Simulation summary

HSE gives YCr4Cm3O12 in Pm a calculated lowest direct bandgap of 4.37 eV and a calculated band gap including spin-orbit coupling of 4.14 eV. HSE predicts that CuBiCsBr6 in P1 has a calculated lowest direct bandgap of 1.74 eV and a calculated band gap including spin-orbit coupling of 1.51 eV. HSE predicts that CaSnSe2 in R-3m has a calculated lowest direct bandgap of 1.44 eV, a calculated band gap including spin-orbit coupling of 1.38 eV and a calculated lowest direct bandgap including spin-orbit interaction of 1.38 eV. r2SCAN+U predicts that FeMg2Na3O6 in C2/m has a calculated lowest direct bandgap of 1.77 eV. HSE predicts that C8H9BF5NS in P-1 has a calculated lowest direct bandgap of 4.76 eV and a calculated band gap including spin-orbit coupling of 4.76 eV. HSE predicts that Mn3Pr2Sb4S12 in P-1 (remark: 4f levels left out) has a calculated lowest direct bandgap of 2.02 eV and a calculated band gap including spin-orbit coupling of 1.75 eV. HSE gives InMn2TlBr8 in C2/m a calculated lowest direct bandgap of 3.04 eV and a calculated band gap including spin-orbit coupling of 2.97 eV. HSE predicts that orthorhombic ZnGeN2 has a calculated lowest direct bandgap of 3.25 eV and a calculated band gap including spin-orbit coupling of 3.25 eV. In the lab, it shows a band gap of 3.4 eV (vapor-liquid-solid grown, photoluminescence) and a band gap of 3.2 eV (powder, diffuse reflectance at room temperature).